Calculated properties

| formula | space group | system | method | mean atomic volume [Å^3/atom] | experiment |
|---|---|---|---|---|---|
| C2H6I5SeTa | Cmc2_1 | - | PET-OMat-S+D3(BJ) (machine-learned potential) | 23.9 | - |
| Bi2Se3 | C2/m | - | vdW-DF2 | 33.7 | Bi2Se3 (R-3m): volume 28.38 Å³/atom (diffraction) |
| CrNb2CN2 | P-3m1 | - | MACE-MPA-0 (machine-learned potential) | 10.2 | - |
| W3Mo3Pt2 | P-4m2 | +2.4% equibiaxial strain in (001) | EAM (force field) | 17.0 | - |
| VNi6Si | P4/mmm | under uniaxial strain of +0.8% in the [100] direction | DFT-PBEsol | 10.6 | - |
| C10O10Tc2 | C2/c | - | rVV10 | 15.9 | - |
| MgCdSe2 | Amm2 | - | PET-MAD-S 1.6 (machine-learned potential) | 28.6 | - |
| Cu2CdHfSe4 | I-42m | -0.5% uniaxial strain along [001] | DFT-PBEsol | 23.7 | - |
| La5YSe4 | I4/m | - | PET-OMat-S (machine-learned potential) | 30.0 | - |
| silicon monotelluride (SiTe) | Cmc2_1 | under uniaxial strain of +0.75% in the [001] direction | r2SCAN+rVV10 | 28.9 | - |
| Ag3Co3Al | R3m | - | EAM (force field) | 14.6 | - |
| NaLiSc2S4 | P3m1 | -3% biaxial strain in the (0001) plane | PET-OMAD-S (machine-learned potential) | 17.9 | - |
| C4H12Si | Pnma | at 2 GPa | HSE06+D3 | 7.9 | - |
| La3CuPbS7 | P6_3 | - | PET-OMat-S (machine-learned potential) | 24.2 | - |
| Ta4Mo3 | C2/m | +0.5% biaxial strain in the (001) plane | EAM (force field) | 17.0 | - |
| MoRu5 | Cmmm | at 1.5 GPa | PET-MAD-S 1.6 (machine-learned potential) | 13.8 | - |